PET-OMAD-S (machine-learned potential) run on Al3As2Sb [P3m1] finished: atomic volume = 25 Å³/atom
PBE+D3 run on 3R-indium(II) selenide finished: atomic volume = 30 Å³/atom
MACE-MPA-0 (machine-learned potential) run on Ge3S2Se2Sn [Imm2], at 0.5 GPa finished: atomic volume = 24 Å³/atom
GGA-PBEsol run on Mg2STe [P63mc] finished: atomic volume = 27 Å³/atom
GGA-PBEsol run on Cr3Si-type triniobium aluminide finished: atomic volume = 17 Å³/atom
MACE-MPA-0 (machine-learned potential) run on gallium orthoniobate [Pmc21] finished: atomic volume = 13 Å³/atom [experimental value: GaNbO4 (C2): volume = 12.59 Å³/atom (diffraction)]
GGA-PBEsol run on AlInN4Sc2 [Pmm2], -0.8% biaxial strain in the (001) plane finished: atomic volume = 11 Å³/atom
LDA run on antimony tritelluride [R-3m], at 4 GPa finished: atomic volume = 28 Å³/atom [experimental value: Sb2Te3 (R-3m) at ambient pressure: volume = 31.97 Å³/atom (302 K, diffraction)]
PET-OMat-S (machine-learned potential) run on Au3In4Sn2 [P-3m1], P-3m1 order with 33% unlike pairs finished: atomic volume = 25 Å³/atom
PET-MAD-S 1.6 (machine-learned potential) run on Si3Zr [I4/mmm] finished: atomic volume = 15 Å³/atom
GGA-PBEsol run on Ge2MgO5 [P-1] finished: atomic volume = 10 Å³/atom
CHGNet 0.3.0 (machine-learned potential) run on BaMn2As2 [I4/mmm], at 20 GPa finished: atomic volume = 17 Å³/atom
MACE-MPA-0 (machine-learned potential) run on Cs2NiO2 [I4/mmm] finished: atomic volume = 27 Å³/atom
PET-OMat-S (machine-learned potential) run on orthorhombic disodium chromate [Cmcm] finished: atomic volume = 14 Å³/atom [experimental value: volume = 13.84 Å³/atom (diffraction)]
SevenNet-l3i5 (machine-learned potential) run on BiCr4LiO8 [I-4m2], +2.4% uniaxial strain along [100] finished: atomic volume = 12 Å³/atom
r²SCAN run on lithium hydrogen sulfide [Pmc21] finished: atomic volume = 16 Å³/atom [experimental value: volume = 15.81 Å³/atom (diffraction)]
CHGNet 0.3.0 (machine-learned potential) run on cubic niobium mononitride finished: atomic volume = 11 Å³/atom [experimental value: volume = 10.50 Å³/atom (diffraction)]
r²SCAN run on Mn2SeTe [P2/m] finished: atomic volume = 22 Å³/atom
PBEsol+SOC run on zinc-blende GaBi [F-43m], +1% uniaxial strain along [110] finished: atomic volume = 32 Å³/atom
SevenNet-0 (machine-learned potential) run on bct elemental silicon [I4/mmm] finished: atomic volume = 21 Å³/atom [experimental value: Si (Fd-3m): volume = 20.02 Å³/atom (300 K, diffraction)]
SevenNet-l3i5 (machine-learned potential) run on Al2B2GaN5 [Cm], +2% uniaxial strain along [001] finished: atomic volume = 9 Å³/atom
GGA-PBEsol run on Suzuki phase F8Li6Mg, -1% biaxial strain in the (110) plane finished: atomic volume = 9 Å³/atom
PET-OMat-S (machine-learned potential) run on GaN2Sc [R-3m], +1% biaxial strain in the (0001) plane finished: atomic volume = 11 Å³/atom
LDA run on Si3Sn [P3m1] finished: atomic volume = 23 Å³/atom
PET-OMAD-S+D3(BJ) (machine-learned potential) run on LaO6TaTi [Pna21] finished: atomic volume = 12 Å³/atom
GGA-PBE run on Al2SiO5 [Pnnm], -2.25% biaxial strain in the (001) plane finished: atomic volume = 11 Å³/atom [experimental value: unstrained Al2SiO5 (Pnnm): volume = 10.70 Å³/atom (298 K, diffraction)]
MACE-MPA-0 (machine-learned potential) run on Mg3PdCu8 [P-4m2] finished: atomic volume = 14 Å³/atom
GFN1-xTB (tight binding) run on O8Ti3Zr [C222], +3% uniaxial strain along [001] finished: atomic volume = 11 Å³/atom
SevenNet-l3i5 (machine-learned potential) run on Bi2RuVO6 [P4/mmm], at 12 GPa finished: atomic volume = 12 Å³/atom
PET-OMAD-S (machine-learned potential) run on S5Ta2 [Cmmm], at 1.5 GPa finished: atomic volume = 23 Å³/atom
r2SCAN+D3(BJ)-ATM run on 2H-TaS2 [P63/mmc], at 6 GPa finished: atomic volume = 18 Å³/atom [experimental value: TaS2 (P63/mmc) at ambient pressure: volume = 19.18 Å³/atom (diffraction)]
SevenNet-l3i5 (machine-learned potential) run on B2 AuMn finished: atomic volume = 17 Å³/atom